DFT results

We ran HSE06 on IrRhSe3 in P21/c, #14 and found that its calculated electronic band gap is 0.6 eV. We ran HSE06 on AsCd2Sb in Pca21, #29 and found that its calculated electronic band gap is 0.4 eV. When MgO16Sb8Zn3 in C222, #21 is calculated with HSE06, the calculated electronic band gap is 3.5 eV. When Li2W2O7 in C2 is calculated with r2SCANh, the calculated electronic band gap is 3.7 eV. As measured, Li2W2O7 (P-1) has a band gap of 4.03 eV (powder, UV-Vis diffuse reflectance).